Calculated properties

HfPtTe₄ [P2/m, no. 10] by vdW-DF-C09 → formation enthalpy -0.45 eV per atom
TiSn3S4Se4 [Cm] by PET-OMAD-S (machine-learned potential) → formation enthalpy -0.57 eV per atom
CdPd2 [Fd-3m] by r2SCAN → formation enthalpy -0.18 eV per atom
NaAgCl₂ [R3m, no. 160] by revPBE (remark: doubtful: it includes the strain energy of another functional's geometry) → formation enthalpy -1.08 eV per atom
Sn₃CdO₄ [Cm, no. 8] by rev-vdW-DF2 → formation enthalpy -1.25 eV per atom
Ga2AlSb3 [I-4m2] by MACE-MPA-0 (machine-learned potential) → formation enthalpy -0.17 eV per atom
HfWO₅ [I4mm, no. 107] by r2SCAN → formation enthalpy -2.79 eV per atom
ordered GaP₀.₂₅As₀.₇₅ [R3m, no. 160] by PET-OMAD-S (machine-learned potential) → formation enthalpy -0.33 eV per atom
Mg3Zn5O8 [P3m1], P3m1 order with 25% unlike pairs by PBEsol → formation enthalpy -1.92 eV per atom
CrTiNbN3 [P3m1] by PET-OMat-S (machine-learned potential) → formation enthalpy -1.05 eV per atom
HfTi₂N₃ [P3̄m1, no. 164] by PBE+rVV10L (remark: doubtful: it includes the strain energy of another functional's geometry) → formation enthalpy -1.82 eV per atom
Zr3Si3N8 [R3] by MACE-MPA-0+D3(BJ) (machine-learned potential) → formation enthalpy -1.17 eV per atom
Rb₂Ni₃ZrF₁₂ [R3̄m, no. 166] by PBE+U → formation enthalpy -3.00 eV per atom
PbSiC₂ [Pmm2, no. 25] by rev-vdW-DF2 → formation enthalpy 0.84 eV per atom
HfTiO4 [I-4m2] by r2SCAN → formation enthalpy -3.60 eV per atom; vs experimental value: HfTiO4 (orthorhombic alpha-PbO2 type, disordered, Pbcn): formation enthalpy = -2034 kJ/mol (powder, 298 K, oxide-melt solution calorimetry with tabulated oxide enthalpies)
HfZr₂CN₂ [C2/c, no. 15] by PET-OMAD-S (machine-learned potential) → formation enthalpy -1.69 eV per atom
MgLiP [Pnma, no. 62] by PBE → formation enthalpy -0.71 eV per atom
rutile germanium dioxide by LDA (remark: doubtful: it includes the strain energy of another functional's geometry) → formation enthalpy -2.07 eV per atom; vs experimental value: formation enthalpy = -2.004 eV/atom (298.15 K)
Ta₃CN₂ [Amm2, no. 38] by PET-OMat-S (machine-learned potential) → formation enthalpy -0.91 eV per atom
In3GaTe4 [I422] by PBE → formation enthalpy -0.25 eV per atom
3C-SiC [F-43m] by LDA → formation enthalpy -0.26 eV per atom; vs experimental value: formation enthalpy = -65.3 kJ/mol (β, cubic, 298 K)
ScLuY₂O₆ [I4̄2m, no. 121] by SCAN (remark: doubtful: it includes the strain energy of another functional's geometry) → formation enthalpy -3.23 eV per atom
K₄HBr₃ [P4/mmm, no. 123] by r2SCAN (remark: doubtful: it includes the strain energy of another functional's geometry) → formation enthalpy -1.61 eV per atom
NbMn₂ [P6₃/mmc, no. 194], ferromagnetic by PBEsol (remark: doubtful: it includes the strain energy of another functional's geometry) → formation enthalpy -0.19 eV per atom; vs experimental value: NbMn2 (C14 Laves, MgZn2-type, P63/mmc): formation enthalpy = -45.04 kJ/mol (298 K, drop isoperibolic calorimetry in Ni bath)